Computed values

Cd9TeSe8 [Cm], middle pair
functional: r2SCAN
interaction energy of the pair (negative for attraction): -0.036 eV

rhombohedral BeGePAs [R3m, No. 160], neutral V<sub>Be</sub> center, calculated in a cell of 28 atoms
functional: PBEsol
density of states within about 0.4 eV of the Fermi level: 0.200 states/eV per atom

Fe [Fm-3m], (001) surface, 13.6 Å film
functional: PBEsol
remark: doubtful
work function: 5.05 eV
observed: Fe (Im-3m): work function 4.67 eV ((001) face)

hexagonal BAs [P-6m2, No. 187], freestanding sheet, 2-layer slab
functional: rev-vdW-DF2
remark: doubtful
electron affinity: 4.44 eV